## FeNiF6 (R-3)
LDA results
magnetization M: 0.25 Bohr magnetons per atom

## ScCo2Ag (P4/mmm)
LDA results
mean density of states in a window of roughly ±0.4 eV centred on E_F: 1.113 states/eV per atom
spin polarisation near the Fermi level: -77.04 %
highest spin moment of any atom: 1.016 μ_B

## In2Al4N3P3 (P3m1)
MACE-MPA-0 (machine-learned potential) results
second-order elastic constant C44: 35.09 GPa
Poisson's ratio (Voigt–Reuss–Hill average): 0.326
Vickers hardness H_V from an empirical formula: 6.035 GPa
polycrystalline longitudinal sound velocity: 6.397 km/s
transverse sound velocity v_t of the polycrystalline aggregate: 3.251 km/s
θ_D from elastic constants: 419.5 K

## Ta2Se3 (P21/m), +2.4% biaxial strain in the (100) plane
r²SCAN results
lowest ω_opt(Γ) (< 0 if imaginary): 61.57 cm⁻¹

## BaZrN2 (P4/nmm)
r²SCAN results
heat of formation: -1.54 eV/atom

## cubic HfAuSn (F-43m, No. 216)
optB88-vdW results
heat of formation: -0.23 eV/atom

## monoclinic Ti2Pt3 (C2/m, No. 12)
GGA-PBEsol results
atomic volume: 15.1 Å³ per atom

## CdHgTeSe (Cm)
HSE results
calculated direct band gap: 0.544 eV
directionally averaged hole effective mass (harmonic mean): 0.126 m_0

## rhombohedral TaTe2H (R3m, No. 160)
rev-vdW-DF2 results
remark: doubtful
directionally averaged hole effective mass (harmonic mean): 0.395 m_0

## ScPdAuSn (F-43m), on the lattice of ScPdCuSn
HSE12s+SOC results
mean density of states in a window of roughly ±0.2 eV centred on E_F: 0.274 states/eV per atom
average Fermi velocity: 7.674 10⁵ m/s

## tetragonal ordered TiSi0.5Sn0.5 (I-4m2, No. 119), keeping the Ti2AlSn lattice
HSE results
mean density of states in a window of roughly ±0.2 eV centred on E_F: 0.588 states/eV per atom
average Fermi velocity: 3.847 10⁵ m/s

## orthorhombic Tl2Au2Se3S (Amm2, No. 38), -1.2% axial strain in the [010] direction
MACE-MPA-0 (machine-learned potential) results
remark: without LO-TO splitting
maximum zone-center phonon frequency (no LO-TO splitting): 291 cm⁻¹

## hexagonal CaYPd4Mg2 (P-6m2, No. 187)
HSE results
calculated energy gap: 0.00 eV

## hexagonal CoPd5 (P-62m, No. 189), +0.75% isotropic strain within the (10-10) plane
PET-OMat-S (machine-learned potential) results
remark: without LO-TO splitting
maximum zone-center phonon frequency (no LO-TO splitting): 209 cm⁻¹

## hexagonal CsICl2 (P6_3/mmc, No. 194)
r²SCAN results
heat of formation: -1.33 eV/atom
measured: CsICl2 (R-3m): formation enthalpy -511 kJ/mol (powder, reaction calorimetry with aqueous silver nitrate)

## trigonal LaZrTaO6 (P-31c, No. 163), keeping the LaTiTaO6 lattice
r²SCAN results
ε_s: 21.4